formula	symmetry	system	functional	remark	result	expt.
Ba3Ga4Ge2	C2/m	+1.5% biaxial strain parallel to (001)	r²SCAN	-	strain component in the direction normal to (001) -0.711 %	-
InGaPSb	P2221	+3% biaxial strain parallel to (001)	r²SCAN	-	calculated Eg 0.00 eV	-
A15 V3Pb	Pm-3n	-	PBEsol	-	cell volume per atom 15.2 Å3/atom	volume = 15.04 Å³/atom (diffraction)
TaMnGaC	P-6m2	-	PBEsol+DMFT	-	maximum long-time d-shell magnetic moment in the paramagnetic phase 0.622 μ_B; largest equal-time local magnetic moment of any d shell 2.013 μ_B; quasi-particle mass in units of the bare band mass 1.692	-
Ti2Pt3Rh3	R-3m	-	PET-OMat-S (machine-learned potential)	-	cell volume per atom 14.7 Å3/atom	-
CaCoSb2	P4/nmm	-	BLYP	-	mean density of states in a window of roughly ±0.2 eV centred on EF 0.514 states/eV per atom; spin polarisation of the electronic states near the Fermi level 11.20 %; largest single-site spin moment (m_max) 0.569 μ_B	-
In3Al3Sb2As4	P3m1	-	optB88-vdW	-	E_form -0.29 eV/atom	-
InSb	Cmcm	+2% biaxial strain parallel to (100)	LAK	-	calculated Eg 0.00 eV	unstrained InSb (cubic, F-43m): band gap = 0.18 eV (300 K)
K2CdPb	Cmcm	-	r²SCAN	without LO-TO splitting	highest phonon wavenumber at q = 0 (without LO–TO splitting) 164 cm⁻¹	-
KSrSiO3F	P-6m2	at the lattice parameters of KSrCO3F	PBEsol	-	nearest-neighbor distance averaged over all atoms 1.956 Å; ⟨d⟩ from the Si site to its 3 NNs 1.557 Å	-
Cd4SnO5	I4	-	r²SCAN	-	direction-averaged hole mass mh (harmonic mean) 1.275 m_e	-
Nb4ReMo	Cmmm	pressure: 1.5 GPa	r2SCAN-L	-	mean density of states in a window of roughly ±0.2 eV centred on EF 0.590 states/eV per atom	-
HgZn3S2Se2	Pmm2	-	LDA	-	cell volume per atom 21.3 Å3/atom	-
Fe7Rh3PdNi3	P4mm	-	PET-OMat-S (machine-learned potential)	-	Voigt–Reuss–Hill shear modulus 87.47 GPa; E_Hill 219.9 GPa; c11 295.5 GPa; c12 26.88 GPa; c13 120.8 GPa; c33 232.3 GPa	-
YScIn2N4	R3m	-	PBEsol	-	E_form -0.90 eV/atom	-
ZrVCu2Sn4	P4mm	-	r²SCAN	-	cell volume per atom 18.9 Å3/atom	-
BeMg2Te2Se	Cm	-	r²SCAN	-	cell volume per atom 27.6 Å3/atom	-
Ta5Cr3	P4/mmm	-	HISS	-	mean density of states in a window of roughly ±0.2 eV centred on EF 0.761 states/eV per atom	-
LaMoN3	Ama2	at the lattice parameters of YMoN3	r²SCAN	-	nearest-neighbor distance averaged over all atoms 1.942 Å; ⟨d⟩ from the La site to its 6 NNs 2.429 Å	-
Ta2InSe2S2	Imm2	-	N12	-	mean density of states in a window of roughly ±0.4 eV centred on EF 0.432 states/eV per atom	-
AlAsS4	I-4	-	PET-OMat-S (machine-learned potential)	-	cell volume per atom 25.5 Å3/atom	-
Ti5WMn4	P4/mmm	pressure: 12 GPa	r²SCAN	-	cell volume per atom 12.9 Å3/atom	-
Y3Co3In	Cmcm	-	MACE-MPA-0 (machine-learned potential)	-	cell volume per atom 20.2 Å3/atom	-
NaCuCdS2	P3m1	pressure: 6 GPa	r2SCAN+rVV10	doubtful	direction-averaged hole mass mh (harmonic mean) 0.392 m_e	-